First-principles data

Formula & Space group & Theory & Remark & Result & measured \\
\hline
monoclinic cadmium metasilicate & - & SCAN & - & lattice constant a 6.963 Å; lattice constant b 7.266 Å; lattice constant c 15.050 Å; cell angle β 94.86 degrees & a = 6.946, b = 7.256, c = 15.07 Å (on the paper's own axes) \\
cubic tin monotelluride & - & rVV10 & - & lattice constant a 6.472 Å & a = 6.304 Å (NaCl structure) \\
zero-dimensional perovskite tetracesium lead hexabromide & - & HSEsol & - & lattice constant a 13.635 Å; lattice constant c 17.169 Å & a = 13.73, c = 17.32 Å (diffraction) \\
Pt2B & P63/mmc & hybrid DFT (HSE06) & - & lattice constant a 2.911 Å; lattice constant c 10.345 Å & - \\
β-uranyl oxide & - & r²SCAN+rVV10 & it relaxed far from the starting structure & lattice constant a 4.058 Å; lattice constant b 14.180 Å; lattice constant c 10.048 Å; cell angle β 99.46 degrees & - \\
cubic NiSc & Pm-3m, #221 & hybrid DFT (HSE06) & - & lattice constant a 3.153 Å & a = 3.171 Å (polycrystal, X-ray diffraction) \\
tetragonal InLa4SbS9 & P41212, #92 & revPBE & - & lattice constant a 10.517 Å; lattice constant c 28.637 Å & a = 10.273, c = 28.312 Å (293 K, diffraction) \\
kamiokite (Mo3Fe2O8) & - & DFT (PBEsol) & - & lattice constant a 5.748 Å; lattice constant c 9.786 Å & a = 5.775, c = 10.064 Å (hexagonal polar, 1.7 K, neutron powder diffraction) \\
Cu2ZnSnSe4 & I-42m & optB88-vdW & - & lattice constant a 5.758 Å; lattice constant c 11.529 Å & a = 5.688, c = 11.338 Å (diffraction) \\
TiMn2 & P63/mmc & vdW-DF-cx & - & lattice constant a 4.677 Å; lattice constant c 7.736 Å & a = 4.826, c = 7.924 Å (MgZn2 type (C14)) \\
magnetoplumbite (lead hexaferrite) & - & DFT (r2SCAN) & - & lattice constant a 5.863 Å; lattice constant c 22.983 Å & a = 5.877, c = 23.02 Å (magnetoplumbite (M-type), 298 K) \\
orthorhombic NiYSi3 & Cmmm, #65 & BLYP & - & lattice constant a 4.010 Å; lattice constant b 21.196 Å; lattice constant c 4.055 Å & a = 3.93, b = 21.021, c = 3.96 Å (single crystal, single-crystal X-ray diffraction, on the paper's own axes) \\
orthorhombic Al2Fe3Si4 & Cmcm, #63 & DFT (r2SCAN) & - & lattice constant a 3.626 Å; lattice constant b 12.121 Å; lattice constant c 9.977 Å & a = 3.669, b = 12.385, c = 10.147 Å (293 K, diffraction, on the paper's own axes) \\
Heusler SnTiRu2 & Fm-3m, #225 & DFT (PBE) & - & lattice constant a 6.294 Å & - \\
cubic MnCo2Ge & Fm-3m, #225 & optB88-vdW & - & lattice constant a 5.724 Å & a = 5.743 Å (L21, 298 K) \\
α-Zr & P63/mmc & SCAN & - & lattice constant a 3.239 Å; lattice constant c 5.165 Å & a = 3.231, c = 5.146 Å (α, hexagonal) \\
LiYbW2O8 & P2/c & DFT (r2SCAN) & - & lattice constant a 4.964 Å; lattice constant b 5.864 Å; lattice constant c 10.838 Å; cell angle β 114.73 degrees & - \\
PrPt & Pnma & MS2 & - & lattice constant a 7.333 Å; lattice constant b 4.563 Å; lattice constant c 5.684 Å & - \\
sillenite Bi12GeO20 & - & BEEF-vdW & - & lattice constant a 10.392 Å & a = 10.143 Å (cubic, single crystal) \\
cadmium chromium selenide spinel & - & DFT (PBEsol) & - & lattice constant a 10.685 Å & a = 10.755 Å (spinel) \\
beta-thorium disilicide & - & r²SCAN+D4 & - & lattice constant a 4.098 Å; lattice constant c 4.169 Å & a = 4.136, c = 4.126 Å (AlB2 type, high-temperature phase) \\
orthorhombic beryllium aluminum oxide & Pnma, #62 & DFT (PBE) & - & lattice constant a 9.502 Å; lattice constant b 5.530 Å; lattice constant c 4.466 Å & a = 9.415, b = 5.481, c = 4.428 Å (diffraction, on the paper's own axes) \\
chalcopyrite silver gallium telluride & - & vdW-DF2 & - & lattice constant a 6.645 Å; lattice constant c 12.701 Å & a = 6.301, c = 11.96 Å (chalcopyrite, 298 K) \\
GdScS3 & Pnma & DFT (r2SCAN) & - & lattice constant a 7.055 Å; lattice constant b 9.525 Å; lattice constant c 6.418 Å & a = 7.036, b = 9.457, c = 6.383 Å (diffraction, on the paper's own axes) \\
Heusler AlZrNi2 & - & revPBE+D3 & - & lattice constant a 6.029 Å & a = 6.12 Å \\
monoclinic Zn2MoO7Se & P21, #4 & HSEsol & - & lattice constant a 5.108 Å; lattice constant b 8.306 Å; lattice constant c 7.189 Å; cell angle β 99.28 degrees & - \\
orthorhombic perovskite strontium zirconium oxide & Pnma, #62 & optB86b-vdW & - & lattice constant a 5.840 Å; lattice constant b 8.207 Å; lattice constant c 5.791 Å & a = 4.101 Å (perovskite, on the paper's own axes) \\
B2 PdAl & Pm-3m & DFT (PBE) & - & lattice constant a 3.076 Å & a = 3.049 Å (CsCl type, phase stable above 1128 K) \\
orthorhombic gadolinium monosilicide & Pnma, #62 & revPBE+D3 & - & lattice constant a 7.879 Å; lattice constant b 3.791 Å; lattice constant c 5.655 Å & a = 7.973, b = 3.858, c = 5.753 Å (diffraction, on the paper's own axes) \\
CrB-type niobium monoboride & Cmcm, #63 & MS2 & - & lattice constant a 3.301 Å; lattice constant b 8.708 Å; lattice constant c 3.150 Å & a = 3.296, b = 8.722, c = 3.165 Å (polycrystal, 295 K, powder X-ray diffraction, on the paper's own axes) \\
LiZnPO4 & Cc & HSEsol & - & lattice constant a 17.163 Å; lattice constant b 9.696 Å; lattice constant c 17.041 Å; cell angle β 111.00 degrees & - \\
m-hafnium dioxide & - & revPBE+D3 & - & lattice constant a 5.122 Å; lattice constant b 5.215 Å; lattice constant c 5.295 Å; cell angle β 99.36 degrees & a = 5.116, b = 5.172, c = 5.295 Å (on the paper's own axes) \\